Compound, Space group, Case, Method, Remark, Vacuum work function [eV], lab value
Sb (antimony), -, "slab cut parallel to the (0001) plane, thickness: approx. 15 Å", DFT (PBE), -, 3.96, -
B31 nickel monosilicide, -, "(001)-oriented surface, 11.0 Å thick", DFT (PBEsol), -, 4.46, NiSi (Pnma): work function = 4.7 eV
Bi3SbSe6, -, "neutral Bi monovacancy (site 2 of 3) in a sheet, supercell of 20 atoms", PBE+D3(BJ), doubtful, 6.03, -
rocksalt hafnium monocarbide, -, "(001)-oriented surface, 13.9 Å thick", r2SCAN+SOC, -, 4.08, HfC (Fm-3m): work function = 3.4 eV
fluorite-type cobalt disilicide, Fm-3m, "(110)-oriented surface, 3.8 Å thick", DFT (PBE), -, 4.70, CoSi2 (Fm-3m): work function = 4.4 eV
face-centered cubic lanthanum, -, "(001)-oriented surface, 5.1 Å thick", DFT (PBEsol), -, 2.87, La (P63/mmc): work function = 3.5 eV (photoelectric measurement)
WTiN2, P-3m1, "(10-10)-oriented surface, 9.8 Å thick", DFT (PBE), -, 3.89, -
Mg2Ag5, C2/m, "(001)-oriented surface, 6.6 Å thick", DFT (PBE), -, 3.98, -
TaTe4 (tantalum tetratelluride), P4/mcc, "(100)-oriented surface, 19.8 Å thick", DFT-LDA, -, 4.89, -
ordered Hf0.5Zr0.5C, P-6m2, "(11-20)-oriented surface, 8.3 Å thick", DFT (r2SCAN), -, 3.53, -
CoP2, P21/c, "(010) surface, 8.3 Å film", PW91, -, 5.22, -
MnTe2 (manganese ditelluride), -, "slab cut parallel to the (001) plane, approximately 8 Å thick, with Ti on the outermost Mn sites", DFT-LDA, -, 5.18, -